{"compound": "Al3As2In2Sb3", "space_group": "Cm, No. 8", "method": "optB88-vdW", "remark": "doubtful: it includes the strain energy of another functional's geometry", "enthalpy of formation [eV atom⁻¹]": -0.28}
{"compound": "arsenic monosulfide", "space_group": "C2/c, No. 15", "method": "rev-vdW-DF2", "remark": "doubtful: it relaxed to a cell whose proportions differ from the given one's by over 8%", "enthalpy of formation [eV atom⁻¹]": -0.19, "experiment": "formation enthalpy = -31 kJ/mol (β, 298.15 K)"}
{"compound": "Se3Sn5Te4Zn2", "space_group": "Imm2, No. 44", "method": "r2SCAN meta-GGA", "remark": "doubtful: it includes the strain energy of another functional's geometry", "enthalpy of formation [eV atom⁻¹]": -0.27}
{"compound": "Al2LaY", "space_group": "P4/mmm, No. 123", "method": "MS0", "enthalpy of formation [eV atom⁻¹]": -0.42}
{"compound": "As4GeHg2Si", "space_group": "P1, No. 1", "method": "GGA-PBEsol", "enthalpy of formation [eV atom⁻¹]": 0.10}
{"compound": "Al2Co3Ga", "space_group": "I4/mmm, No. 139", "system": "I4/mmm ordering, 56% unlike pairs", "method": "SevenNet-0 (machine-learned potential)", "enthalpy of formation [eV atom⁻¹]": -0.53}
{"compound": "C3N3Ta4V2", "space_group": "P3m1, No. 156", "method": "r2SCAN+rVV10", "enthalpy of formation [eV atom⁻¹]": -0.82}
{"compound": "Fe5GeNi6", "space_group": "C2/m, No. 12", "method": "GGA-PBEsol", "enthalpy of formation [eV atom⁻¹]": -0.10}
{"compound": "S6Se2Ta3V", "space_group": "P3m1, No. 156", "method": "r2SCAN meta-GGA", "remark": "doubtful: it includes the strain energy of another functional's geometry", "enthalpy of formation [eV atom⁻¹]": -1.10}
{"compound": "BaIrAlO6", "space_group": "P-31m", "method": "LAK", "remark": "doubtful: it includes the strain energy of another functional's geometry", "enthalpy of formation [eV atom⁻¹]": -1.79}
{"compound": "Al7Mn3", "space_group": "P3m1, No. 156", "method": "PET-OMat-S (machine-learned potential)", "enthalpy of formation [eV atom⁻¹]": -0.02}
{"compound": "θ-Ni2Si", "space_group": "P63/mmc", "method": "GGA-PBEsol", "enthalpy of formation [eV atom⁻¹]": -0.58, "experiment": "Ni2Si (Pnma): formation enthalpy = -141 kJ/mol (thermochemical value of Oelsen and Samson-Himmelstjerna)"}
{"compound": "Ca3IrO6", "space_group": "Fm-3m", "method": "MACE-MPA-0 (machine-learned potential)", "enthalpy of formation [eV atom⁻¹]": -2.10}
{"compound": "NaHTe", "space_group": "P21/m", "method": "BEEF-vdW", "enthalpy of formation [eV atom⁻¹]": -0.36}
{"compound": "PtWS4", "space_group": "C2/m", "method": "rev-vdW-DF2", "enthalpy of formation [eV atom⁻¹]": -0.43}
{"compound": "ZrPd2CoSi4", "space_group": "Pm", "method": "MACE-MPA-0 (machine-learned potential)", "remark": "doubtful: it relaxed to a cell whose proportions differ from the given one's by over 8%", "enthalpy of formation [eV atom⁻¹]": -0.54}
{"compound": "CoPdTi2", "space_group": "P4/mmm, No. 123", "method": "GGA-PBEsol", "enthalpy of formation [eV atom⁻¹]": -0.48}
{"compound": "Hg2STe2Zn", "space_group": "P3m1, No. 156", "method": "HSE06 hybrid DFT", "remark": "doubtful: it includes the strain energy of another functional's geometry", "enthalpy of formation [eV atom⁻¹]": -0.32}
{"compound": "C6H7IO3", "space_group": "P1, No. 1", "method": "r2SCAN+D3(BJ)", "enthalpy of formation [eV atom⁻¹]": -0.24}
{"compound": "Br6MgSr2", "space_group": "C2/m, No. 12", "method": "r2SCAN+D3(BJ)", "enthalpy of formation [eV atom⁻¹]": -2.34}
{"compound": "Mg4NiSTe4", "space_group": "I-4, No. 82", "method": "r2SCAN meta-GGA", "enthalpy of formation [eV atom⁻¹]": -0.89}
{"compound": "C2Hf2Ta", "space_group": "R-3m, No. 166", "method": "optPBE-vdW", "enthalpy of formation [eV atom⁻¹]": -0.79}
{"compound": "CsF6HgIn", "space_group": "P312, No. 149", "method": "PET-MAD-S 1.6 (machine-learned potential)", "enthalpy of formation [eV atom⁻¹]": -2.48}
{"compound": "RuNiAl2", "space_group": "P4/mmm", "method": "GGA-PBEsol", "enthalpy of formation [eV atom⁻¹]": -0.69}
{"compound": "CuP2U", "space_group": "P4/nmm, No. 129", "method": "GGA-PBEsol", "enthalpy of formation [eV atom⁻¹]": -0.63}
{"compound": "Ge2Pt3Si2Zr", "space_group": "Pm, No. 6", "method": "HSE06 hybrid DFT", "enthalpy of formation [eV atom⁻¹]": -0.56}
{"compound": "Cl6CsIrMg", "space_group": "P312, No. 149", "method": "DFT-LDA", "remark": "doubtful: it includes the strain energy of another functional's geometry", "enthalpy of formation [eV atom⁻¹]": -1.52}
{"compound": "CdS4Sn3", "space_group": "P-43m, No. 215", "method": "GGA-PBEsol", "enthalpy of formation [eV atom⁻¹]": -0.21}
{"compound": "Pd2AuCuSn4", "space_group": "P-3m1", "method": "r2SCAN+rVV10", "enthalpy of formation [eV atom⁻¹]": -0.31}
{"compound": "CuInLa", "space_group": "P63/mmc, No. 194", "method": "PET-MAD-S 1.6 (machine-learned potential)", "remark": "doubtful: the cell's symmetry or starting geometry may have kept it from a lower structure", "enthalpy of formation [eV atom⁻¹]": -0.43}
{"compound": "AuW2", "space_group": "C2/m, No. 12", "method": "HSE06 hybrid DFT", "enthalpy of formation [eV atom⁻¹]": 0.43}
{"compound": "AgAuW16", "space_group": "C2/m, No. 12", "method": "GGA-PBEsol", "enthalpy of formation [eV atom⁻¹]": 0.25}